First-principles data

## Ti4WC2N3 (R3m)
r2SCAN meta-GGA results
density: 7.425 g/cm³
mean distance to the nearest neighbour: 2.129 Å
lattice constant a: 3.028 Å
lattice constant c: 37.28 Å
mean distance from the W site to its 6 nearest neighbours: 2.172 Å

## trigonal SbAlPAs (P3m1, No. 156)
GGA-PBE results
density: 3.710 g/cm³
mean distance to the nearest neighbour: 2.513 Å
lattice constant a: 3.914 Å
lattice constant c: 8.593 Å
mean distance from the Sb site to its 4 nearest neighbours: 2.994 Å

## hexagonal yttrium disilicide
GGA-PBEsol results
density: 4.318 g/cm³
lattice constant a: 4.076 Å
lattice constant c: 3.878 Å
measured: density = 4.265 g/cm³ (hexagonal, X-ray), a = 3.83, c = 4.14 Å (diffraction)

## tetragonal Al₄NSb₃ (P4̄m2, No. 115)
GGA-PBEsol results
density: 4.451 g/cm³
mean distance to the nearest neighbour: 2.417 Å
lattice constant a: 4.057 Å
lattice constant c: 11.04 Å
mean distance from the Al site to its first shell of neighbours: 2.440 Å

## monoclinic dialuminum tritelluride (Al₂Te₃) (Cc, No. 9)
DFT-LDA results
density: 4.814 g/cm³
mean distance to the nearest neighbour: 2.579 Å
lattice constant a: 12.42 Å
lattice constant b: 7.151 Å
lattice constant c: 7.871 Å
β of the conventional cell: 120.5 °
measured: Al2Te3 (hexagonal, P63mc): density = 4.5 g/cm³

## cubic ordered KTa₀.₅Nb₀.₅O₃ (Fm3̄m, No. 225)
GGA-PBE results
density: 5.696 g/cm³
mean distance to the nearest neighbour: 2.180 Å
lattice constant a: 8.054 Å
mean distance from the K site to its 3 nearest neighbours: 2.848 Å

## AgIn (P-6m2)
GGA-PBEsol results
density: 9.298 g/cm³
mean distance to the nearest neighbour: 2.928 Å
lattice constant a: 3.170 Å
lattice constant c: 4.570 Å
mean distance from the In site to its 12 nearest neighbours: 3.049 Å

## trigonal WSSe (P3m1, No. 156)
PBE+D3(BJ) results
density: 8.783 g/cm³
mean distance to the nearest neighbour: 2.462 Å
lattice constant a: 3.215 Å
lattice constant c: 24.91 Å

## tetragonal ScP₂S₄Cl (P4/mmm, No. 123)
r2SCAN meta-GGA results
density: 2.512 g/cm³
mean distance to the nearest neighbour: 2.363 Å
lattice constant a: 4.501 Å
lattice constant c: 8.831 Å
mean distance from the Cl site to its 2 nearest neighbours: 2.344 Å

## trigonal ordered W₀.₂₅Mo₀.₇₅N (P3m1, No. 156), P3m1 ordered phase, 6% dissimilar pairs
DFT-LDA results
density: 11.24 g/cm³
mean distance to the nearest neighbour: 2.137 Å
lattice constant a: 2.824 Å
lattice constant c: 22.58 Å

## tetragonal NiAuAl (I4̄m2, No. 119)
GGA-PBE results
density: 9.141 g/cm³
mean distance to the nearest neighbour: 2.573 Å
lattice constant a: 4.431 Å
lattice constant c: 5.229 Å
mean distance from the Au site to its 8 nearest neighbours: 2.573 Å

## orthorhombic InAgS (Pmmm, No. 47), under an applied pressure of 15 GPa
GGA-PBEsol results
density: 7.225 g/cm³
mean distance to the nearest neighbour: 2.448 Å
mean distance from the S site to its 4 nearest neighbours: 2.383 Å

## tetragonal PrFe₂GaP (I4mm, No. 107)
DFT-LDA results
remark: doubtful
density: 7.747 g/cm³
mean distance to the nearest neighbour: 2.376 Å
lattice constant a: 3.931 Å
lattice constant c: 9.801 Å
mean distance from the P site to its 4 nearest neighbours: 2.169 Å

## orthorhombic ordered Hf₀.₅Zr₀.₅B (Pmc2₁, No. 26)
GGA-PBEsol results
density: 9.331 g/cm³
mean distance to the nearest neighbour: 2.188 Å
lattice constant a: 3.216 Å
lattice constant b: 4.947 Å
lattice constant c: 6.518 Å
mean distance from the Zr site to its 6 nearest neighbours: 2.523 Å

## trigonal WTiS₃Se (P3m1, No. 156)
r2SCAN+D3(BJ) results
density: 5.900 g/cm³
mean distance to the nearest neighbour: 2.437 Å
lattice constant a: 3.278 Å
lattice constant c: 12.30 Å
mean distance from the Ti site to its 6 nearest neighbours: 2.419 Å

## tetragonal Ca₂TiTaO₆ (I4/m, No. 87)
GGA-PBEsol results
density: 5.742 g/cm³
mean distance to the nearest neighbour: 2.068 Å
lattice constant a: 5.444 Å
lattice constant c: 7.903 Å
mean distance from the Ti site to its 6 nearest neighbours: 1.972 Å

## trigonal Hg₃S₂Te (P3m1, No. 156)
GGA-PBE results
density: 7.312 g/cm³
mean distance to the nearest neighbour: 2.629 Å
lattice constant a: 4.386 Å
lattice constant c: 10.81 Å
mean distance from the Hg site to its 4 nearest neighbours: 2.697 Å

## hexagonal dicesium carbonate (Cs₂CO₃) (P6₃/mcm, No. 193)
r2SCAN meta-GGA results
density: 4.386 g/cm³
mean distance to the nearest neighbour: 1.913 Å
lattice constant a: 6.110 Å
lattice constant c: 7.630 Å
mean distance from the Cs site to its 6 nearest neighbours: 3.134 Å
measured: Cs2CO3 (P21/c): density = 4.24 g/cm³

## γ′-Fe₃PdN
GGA-PBE results
density: 8.341 g/cm³
mean distance to the nearest neighbour: 2.088 Å
lattice constant a: 3.856 Å
mean distance from the Fe site to its 2 nearest neighbours: 1.928 Å
measured: a = 3.866 Å (perovskite-like, M on 1a corner site)

## trigonal SnPbSi (P3m1, No. 156)
GGA-PBEsol results
density: 7.399 g/cm³
mean distance to the nearest neighbour: 2.717 Å
lattice constant a: 3.444 Å
lattice constant c: 30.93 Å
mean distance from the Pb site to its 4 nearest neighbours: 3.305 Å

## tetragonal SrRu₂TiO₆ (P4/mmm, No. 123)
r2SCAN meta-GGA results
density: 6.193 g/cm³
mean distance to the nearest neighbour: 2.074 Å
lattice constant a: 3.877 Å
lattice constant c: 7.736 Å
mean distance from the Ru site to its 6 nearest neighbours: 1.952 Å

## trigonal InBiNF (P3m1, No. 156)
PBE+D3(BJ) results
density: 7.660 g/cm³
mean distance to the nearest neighbour: 2.154 Å
lattice constant a: 3.513 Å
lattice constant c: 7.236 Å
mean distance from the In site to its 3 nearest neighbours: 2.123 Å

## orthorhombic HfSnO₄ (Imma, No. 74)
GGA-PBEsol results
density: 6.613 g/cm³
mean distance to the nearest neighbour: 2.092 Å
lattice constant a: 6.304 Å
lattice constant b: 6.389 Å
lattice constant c: 9.007 Å
mean distance from the O site to its 3 nearest neighbours: 2.100 Å

## InGaSb2 (Cm), Cm order with 54% unlike pairs
GGA-PBEsol results
density: 5.632 g/cm³
mean distance to the nearest neighbour: 2.702 Å
lattice constant a: 14.68 Å
lattice constant b: 8.902 Å
lattice constant c: 10.65 Å
β of the conventional cell: 133.5 °

## wurtzstannite copper zinc tin sulphide
GGA-PBEsol results
density: 4.680 g/cm³
mean distance to the nearest neighbour: 2.300 Å
lattice constant a: 7.569 Å
lattice constant b: 6.573 Å
lattice constant c: 6.268 Å
shortest distance from Sn to another atom: 2.431 Å
measured: Cu2ZnSnS4 (kesterite, I-4): density = 4.564 g/cm³ (300 K, X-ray)

## KNbO3 (Amm2), started as Pm
GGA-PBEsol results
density: 4.665 g/cm³
lattice constant a: 3.949 Å
lattice constant b: 5.684 Å
lattice constant c: 5.710 Å
measured: density = 4.62 g/cm³ (distorted perovskite), a = 4.007 Å (perovskite, on the paper's own axes)

## Sc2YLuO6 (P3m1)
GGA-PBEsol results
density: 6.317 g/cm³
mean distance to the nearest neighbour: 2.145 Å
lattice constant a: 3.483 Å
lattice constant c: 11.25 Å
mean distance from the Sc site to its 7 nearest neighbours: 2.252 Å

## rhombohedral ordered Na₀.₆K₀.₄F (R3̄m, No. 166)
GGA-PBEsol results
density: 2.726 g/cm³
mean distance to the nearest neighbour: 2.414 Å
lattice constant a: 3.452 Å
lattice constant c: 42.88 Å
mean distance from the K site to its 6 nearest neighbours: 2.585 Å

## trigonal GeCd₂Zn₅O₈ (P3m1, No. 156)
GGA-PBEsol results
density: 5.906 g/cm³
mean distance to the nearest neighbour: 2.015 Å
lattice constant a: 3.312 Å
lattice constant c: 22.27 Å
mean distance from the Ge site to its 4 nearest neighbours: 2.173 Å

## rhombohedral Sr₃Tc₂O₈ (R3̄m, No. 166)
r2SCAN meta-GGA results
density: 5.014 g/cm³
mean distance to the nearest neighbour: 1.966 Å
lattice constant a: 5.735 Å
lattice constant c: 20.46 Å
mean distance from the Tc site to its 4 nearest neighbours: 1.817 Å

## trigonal PbZnTe₂ (P3m1, No. 156)
GGA-PBEsol results
density: 6.266 g/cm³
mean distance to the nearest neighbour: 2.800 Å
lattice constant a: 4.351 Å
lattice constant c: 25.60 Å
mean distance from the Pb site to its 4 nearest neighbours: 3.107 Å

## orthorhombic YCdSn₂ (Amm2, No. 38)
GGA-PBEsol results
density: 7.011 g/cm³
mean distance to the nearest neighbour: 3.017 Å
lattice constant a: 4.263 Å
lattice constant b: 4.415 Å
lattice constant c: 11.04 Å
mean distance from the Y site to its 9 nearest neighbours: 3.202 Å